Gd2O2Se (P-3m1): calculated and measured properties

Band gap. Calculations give 2.46 eV with r²SCAN, 3.22 eV with RS-DDH, 3.20 eV with HSE, 2.12 eV with SCAN, 1.19 eV with WC, 1.96 eV with PBE+U, 1.34 eV with GGA-PBE and 1.28 eV with GGA-PBEsol. Experiment gives 3.6 eV (optical gap, roughly, at an unstated temperature, on a powder).

Lattice constant c. Calculations give 6.814 Å with GGA-PBEsol and 6.913 Å with GGA-PBE. Measurements give 6.92 Å (single crystal, 300 K, single-crystal X-ray diffraction), 6.854 Å (hexagonal La2O3 type) and 6.883 Å (single crystal, single-crystal diffraction).

Volume. Calculations give 18.22 Å³/atom with MACE-MPA-0 (machine-learned potential), 18.31 Å³/atom with SevenNet-0 (machine-learned potential), 18.04 Å³/atom with r²SCAN, 17.51 Å³/atom with GGA-PBEsol, 18.3 Å³/atom with SevenNet-l3i5 (machine-learned potential), 17.78 Å³/atom with SevenNet-l3i5+D3(BJ) (machine-learned potential), 18.04 Å³/atom with HSE, 18.48 Å³/atom with CHGNet 0.3.0 (machine-learned potential), 18.27 Å³/atom with GGA-PBE and 17.73 Å³/atom with MACE-MPA-0+D3(BJ) (machine-learned potential). Measurements give 17.81 Å³/atom (diffraction).

Lattice constant a. Calculations give 3.906 Å with GGA-PBE and 3.852 Å with GGA-PBEsol. In the lab it is 3.891 Å (single crystal, single-crystal diffraction) and 3.873 Å (hexagonal La2O3 type).